Computed values

Crystal  Space group  System  Theory  Remark  Result  expt.
Sr4Ru3O12  Pmn21  -  r²SCAN  -  TDDFT absorption depth at 30.4 nm 15.0 nm; TDDFT absorption depth at 58.4 nm 8.6 nm; reflectance at a wavelength of 30.4 nm from time-dependent density functional theory 2.01 %; reflectance at a wavelength of 58.4 nm from time-dependent density functional theory 6.4 %  -
Ba3LaTl4(103) slab  P4/mmm  -  r²SCAN  -  surface energy per unit area 0.57 J/m2  -
AlSiCN  P3m1  -  optB86b-vdW  -  ρ 3.20 g/cm³; E_hull (compound itself excluded from the hull) 39 meV/atom  -
Nb4Pd5  I4/mmm  -  r²SCAN  -  shear modulus 63 GPa; E 170 GPa  -
carrollite (CuCo2S4)  -  wavelength: 248, thickness: 10  r2SCAN, for the best-conducting or the mean polarisation  above a zero of ε1 at 0.93 eV that is too damped to count  first plasmon energy E_p (best-conducting or mean polarisation) 4.94 eV  -
Ag2V2O7  P-1  -  r2SCAN+U  -  total magnetic moment per atom 0.00 Bohr magnetons per atom  -
In7Te  Fm-3m  -  Meep, on r2SCAN  -  193 nm extinction ratio as a wire-grid polarizer 1.0 dB; optical transmission through the wire-grid polarizer (WGP) at 193 nm 31 %  -
Ca2ScTaO6  P21/c  -  r²SCAN  -  total magnetic moment per atom 0.00 Bohr magnetons per atom  -
Nb2Mn3Al  P63/mmc  (10-12) surface  r²SCAN  -  E_vac − E_F 4.01 eV  -
Hf2NiGa3(11-2) slab  Cm  spin-restricted  r²SCAN  -  surface energy per unit area 1.65 J/m2  -
Dy2Te4O11  C2/c  -  HSE06  -  mean atomic volume 14.7 Å^3/atom  volume = 14.40 Å³/atom (diffraction)
Au4SiO4  P42/n  -  HSE06  -  calculated energy gap 1.77 eV  -